Simulation summary

Compound, Space group, Case, Functional, Remark, Result, observed
CrRbGeSe₂S₂, R3, (0001) slab, r²SCAN, -, surface energy 0.07 J/m², -
Pb₂As₂O₇, C2/m, -, HSE06, -, calculated band gap 3.58 eV, -
silver mercury palladium fluoride Ag₂Hg₂PdF₁₈, P3̄, -, r²SCAN+rVV10, -, bulk modulus 29 GPa, -
niccolite (NiAs), -, -, r²SCAN, -, energy of formation -0.30 eV per atom, "formation enthalpy -0.373 eV/atom (hexagonal, 298 K)"
InRe3N6, P6322, temperature: 300, r²SCAN, -, lattice thermal conductivity in its best direction at 300 K by the Boltzmann equation in r2SCAN 37.82 W/(m K); mean lattice thermal conductivity with one isotope of each element at 300 K by the Boltzmann equation in r2SCAN 27.78 W/(m K); share of the heat-carrying phonons' scattering that is by four-phonon collisions at 300 K by the Boltzmann equation in r2SCAN 3.0 %; free path beyond which half of the heat is carried at 300 K by the Boltzmann equation in r2SCAN 58.9 nm; lattice thermal conductivity along a at 300 K by the Boltzmann equation in r2SCAN 37.82 W/(m K); lattice thermal conductivity along b at 300 K by the Boltzmann equation in r2SCAN 37.82 W/(m K), -
nickel titanium fluoride NiTiF₈, P4̄2₁m, -, r²SCAN+rVV10, -, energy of formation -2.61 eV per atom, -
YPd intermetallic, Cmcm, -, r²SCAN, -, energy of formation -0.92 eV per atom, "YPd (phase not stated): formation enthalpy -0.984 eV/atom (298 K, high temperature calorimetry)"
cesium rubidium titanium oxide Cs₃Rb₂Ti₈O₁₈, Pm, -, r²SCAN, with most of the surface rearranged, mean surface energy of the equilibrium shape 0.23 J/m²; share of the equilibrium shape on its main form of face 70 %; flatness of the equilibrium shape 4.4; elongation of the equilibrium shape 1; sphericity of the equilibrium shape 0.62; formation energy of a 5 nm particle -2.941 eV per atom, -
Rh₂Ru₂SrCsGe₂As₂, P4̄m2, "(001) slab, alternate slab termination", r²SCAN, -, surface energy 0.53 J/m², -
La₆O₁₀, C2/m, -, r²SCAN, -, bulk modulus 105 GPa, -
silver tantalum oxide AgTaO₃, Pnma, "ion: O, by: vacancy, directions: 1", "a search for hops corrected in HSE06 (with a learned potential, which alone relaxed some or all structures)", here with no correction for the supercell's size, "migration barrier for O by vacancies along the easiest path, by HSE06 0.52 eV", -
Mg₉Be intermetallic, Pmmn, (110) slab, r²SCAN, -, surface energy 0.71 J/m², -
TaTiZrLiC₂S₂, R3m, -, r²SCAN, -, energy above competing phases 48 meV/atom; cohesive energy 6.41 eV/atom, -
strontium lead oxide SrPbO₃, R3̄c, -, r²SCAN, -, volume 14.8 Å³ per atom, SrPbO3 (Pnma): volume 14.54 Å³/atom (diffraction)
molybdenum rhenium carbide Mo₃ReC₂, P6̄m2, -, r²SCAN, -, net moment 0.00 μB per atom, -
Hf3Ti4Nb9Ge8C12, R3m, -, r²SCAN, -, energy of formation -0.65 eV per atom, -